Computed values

Al3CuPtCo in Pmm2 was studied in PET-OMat-S (machine-learned potential), where its lowest zone-centre optic mode frequency (negative when imaginary) equals -107.5 cm-1.

Al7P4As3 in R3m was studied in MACE-MPA-0 (machine-learned potential), where its K0 equals 90 GPa.

Within DFT-HSE06, IrGe in P63/mmc is found to have a formation energy from the elements of -0.37 eV/atom. In experiments on IrGe (Pnma), the formation enthalpy is -66.21 kJ/mol (direct synthesis calorimetry).

NiLa4O8 in Cmmm (-1% axial strain in the [001] direction) was studied in HSEsol, where its calculated energy gap equals 2.03 eV.

wolframite nickel tungstate (90° magnetic spiral) was studied in PBEsol+U, where its net magnetization equals 0.00 μB/atom.

Within DFT-PBEsol, In3PAsSb in Pm (under uniaxial strain of -3.6% in the [100] direction, other dimensions fixed) is found to have a ΔE vs. the undeformed cell of 11.12 meV per atom and a stress along the uniaxial loading direction (positive for tension) of -3.388 GPa.

Within DFT (LDA), ordered In0.6Sc0.4N in C2/m (+2% axial strain in the [001] direction) is found to have a calculated smallest direct gap of 1.505 eV.

Within PET-OMat-S (machine-learned potential), CuHf in Pm-3m is found to have a K0 of 124 GPa.